First-principles data

ZnPS3 in C2/m, sheet, 2 layers
functional: HSE
calculated smallest direct gap: 3.620 eV

Hf2ReZn in Fm-3m, no. 225, (110) slab, slab thickness = 9.2 Å
functional: GGA-PBEsol
work function: 4.36 eV

TaWTi6C8 in P2/m, no. 10
functional: GGA-PBE
density of states within about 0.4 eV of the Fermi level: 0.262 states/eV per atom

SnSi3H, ultrathin sheet
functional: r²SCAN
calculated smallest direct gap: 1.116 eV

IrRh2Sn in I4/mmm, no. 139, (100) slab, slab thickness = 5.9 Å
functional: GGA-PBE
density of states within about 0.2 eV of the Fermi level: 0.899 states/eV per atom

rock-salt nickelous oxide
functional: LDA+U
remark: not the ground state; doubtful
volume: 8.7 Å³ per atom
lab value: volume = 9.08 Å³/atom (diffraction)

WMo3N4 in P-3m1, no. 164, Vac_W⁰ center, 32-atom supercell, referenced to the pure elements
functional: SevenNet-0 (machine-learned potential)
formation energy: 0.57 eV

RhPb2 in I4/mcm, no. 140, (101) slab, slab thickness = 6.6 Å
functional: GGA-PBEsol
surface energy: 0.73 J/m²

Al2PAs in R-3m
functional: GGA-PBE
elastic constant C13: 63.12 GPa
elastic constant C33: 145.3 GPa
elastic constant C44: 54.26 GPa

rutile vanadium(IV) oxide in P42/mnm, no. 136, Va_V⁰ center, 24-atom host supercell
functional: GGA-PBEsol
density of states within about 0.4 eV of the Fermi level: 0.329 states/eV per atom
spin polarisation near the Fermi level: 52.26 %
net spin moment of the cell: 2.928 μB
largest spin moment on one atom: 0.561 μB

ZrTi3O8 in Pm, F substituting for O (site 6 of 8), 6.25% F
functional: LDA
calculated widest gap near the Fermi level: 3.237 eV
calculated gap between filled and empty levels: 0.000 eV

PtPdGeSi in Pmc21, neutral Pd vacancy, 32-atom cell
functional: GGA-PBEsol
density of states within about 0.4 eV of the Fermi level: 0.276 states/eV per atom